DFT results

| Formula | Symmetry | System | Method | Remark | Result | measured |
|---|---|---|---|---|---|---|
| cubic rubidium hexafluoromanganate(IV) | - | +1.6% (111) biaxial strain | PBEsol | - | lattice parameter a 8.517 Å; density 3.656 g/cm3; avg. NN distance r_NN 2.082 Å; minimum first-shell distance around Mn 1.822 Å; longest Mn–X distance (X = first-shell neighbor) 1.822 Å; out-of-plane strain ε_⊥ for the (111) orientation -1.333 % | unstrained Rb2MnF6 (cubic, K2PtCl6 type, Fm-3m): a = 8.43 Å (X-ray powder diffraction), density 3.7 g/cm³ (flotation) |
| SnBiBr | P3m1 | - | r2SCAN+rVV10 | - | density 7.542 g/cm3; avg. NN distance r_NN 3.098 Å; lattice parameter a 3.707 Å; unit-cell edge length c 7.542 Å; mean distance d_avg of the 3 nearest atoms from the Bi site 3.256 Å | - |
| ordered InP0.5Sb0.5 | P-4m2 | ordered P-4m2 structure with 67% unlike-atom pairs | PET-OMAD-S (machine-learned potential) | - | cell volume per atom 29.7 Å³ per atom | - |
| VHf | Pm-3m | - | PBE | not the ground state | mean density of states in a window of roughly ±0.2 eV centred on E_F 1.444 states/eV per atom; average Fermi velocity 3.105 10⁵ m/s; near-E_F spin polarization -29.04 %; maximum spin magnetic moment on a single atom 1.537 Bohr magnetons | - |
| sodium hydroxide (NaOH) | Pbcm | - | PBE+D3 | - | structural energy difference relative to the Cmcm form -13.58 meV atom⁻¹ | - |
| cubic TiS2 | Fd-3m | - | PBEsol | without LO-TO splitting | top zone-centre optical mode 381 cm-1 | - |
| rock-salt zinc oxide | - | - | MACE-MPA-0 (machine-learned potential) | - | incompressibility 183 GPa | bulk modulus 202.5 GPa (powder, 300 K, high-pressure X-ray diffraction) |
| InAuO | Cmme | - | PBE | doubtful | mean density of states in a window of roughly ±0.2 eV centred on E_F 0.065 states/eV per atom | - |